Calculated properties

## K₃Fe₈F₂₄ [Pm3̄m, cubic]
r²SCAN+U+rVV10 results
volume per atom: 14.2 A^3/atom

## Ag3AsS3 [R3c]
r²SCAN results
volume per atom: 21.7 A^3/atom
observed: volume = 20.83 Å³/atom (35 K, diffraction)

## Cs₂K₂OF₂ [Cmmm, orthorhombic]
r²SCAN results
volume per atom: 25.9 A^3/atom

## PH₂Cl₃ [P1, triclinic]
r²SCAN+D3 results
volume per atom: 21.6 A^3/atom